Simulation summary

Within MS-B86bl, β′-TaRu (at 8 GPa) is found to have a cell volume per atom of 15.2 Å³/atom. Measurements on TaRu (P4/mmm) at ambient pressure find a volume of 15.79 Å³/atom (diffraction). Li2S (P63/mmc) was studied in PBEsol+D3, where its cell volume per atom equals 15.1 Å³/atom. In the lab, Li2S (Fm-3m) shows a volume of 15.62 Å³/atom (diffraction).